DFT results

crystal & space group & system & method & theoretical energy gap [eV] & experiment \\
\hline
TaSiC2 & R3m, No. 160 & - & optB88-vdW & 0.00 & - \\
ordered Ge0.25Si0.75 & R3m, No. 160 & - & DFT (LDA) & 0.43 & - \\
wurtzite ZnO & P63mc & -1.5% biaxial strain in the (0001) plane & GW (G0W0@PBE) & 2.02 & unstrained ZnO (adamantine, P63mc): band gap = 3.3 eV (300 K) \\
TaNbGe & P3m1, No. 156 & - & DFT-PBEsol & 0.00 & - \\
VZrTi2N4 & P4/mmm, No. 123 & - & DFT (r2SCAN) & 0.00 & - \\
zinc-blende ZnS & F-43m & -0.5% uniaxial strain along [111] & HSE06@PBE & 3.39 & unstrained ZnS (zinc blende, F-43m): band gap = 3.68 eV (direct, bulk) \\
SrMg2Sb2 & P-3m1, No. 164 & - & r²SCAN+D3(BJ) & 1.31 & - \\
Ti2InC & P63/mmc & at 7.5 GPa & DFT-PBE & 0.00 & Ti2InC (P63/mmc) at ambient pressure: band gap = 0 eV (a metal, no gap) \\
otavite (CdCO3) & R-3c, No. 167 & - & MS2 & 3.20 & - \\
ordered Mg0.5Zn0.5Se & P3m1, No. 156 & -1% (0001) biaxial strain & HSE06@PBE & 2.69 & - \\
w-BN & P63mc, No. 186 & shear strain of +4.5% between the [1-100] and [0001] directions & DFT-PBEsol & 4.92 & unstrained BN (hexagonal, P63/mmc): band gap = 5.96 eV (indirect) \\
NiCuAl2 & P4/mmm, No. 123 & same cell size and shape as PtCuAl2 & DFT-PBEsol & 0.00 & - \\
VTiSi4 & F222, No. 22 & - & PW91 & 0.00 & - \\
ordered Sc0.5In0.5N & I-42d, No. 122 & - & GW (G0W0@PBE) & 2.66 & - \\
TaVN2 & P-6m2, No. 187 & - & DFT (LDA) & 0.00 & - \\
antifluorite Mg2Ge & Fm-3m, No. 225 & - & SCAN & 0.36 & band gap = 0.53 eV (300 K, indirect) \\
hcp Zn & P63/mmc & +1.5% biaxial strain in the (11-20) plane & DFT-PBEsol & 0.00 & unstrained Zn (P63/mmc): band gap = 0 eV (a metal, no gap) \\
BeTe & F-43m, No. 216 & - & GW (G0W0@PBEsol) & 2.69 & band gap = 2.8 eV \\
InP & - & +2.4% strain along [110], no Poisson relaxation & HSE06@PBE & 1.13 & unstrained InP (sphalerite, F-43m): band gap = 1.35 eV (at Γ) \\
zinc-blende AlP & F-43m & -4.5% biaxial strain in the (001) plane & GW (G0W0@PBE) & 1.88 & unstrained AlP (F-43m): band gap = 2.45 eV (300 K) \\
ZrO2 & P42/nmc, No. 137 & +1% (001) biaxial strain & GW (G0W0@PBE) & 5.31 & unstrained ZrO2 (tetragonal, P42/nmc): band gap = 5.8 eV \\
cubic K3Sb & - & - & DFT (r2SCAN) & 1.33 & band gap = 1.4 eV (cubic, p-type) \\
AlSb & - & - & HSE06@PBE & 1.73 & band gap = 1.6 eV (sphalerite, 298 K) \\
B2 RuSi & - & uniaxially strained by +1.5% along [110] & DFT (r2SCAN) & 0.00 & unstrained RuSi (P213): band gap = 0.26 eV (electrical transport) \\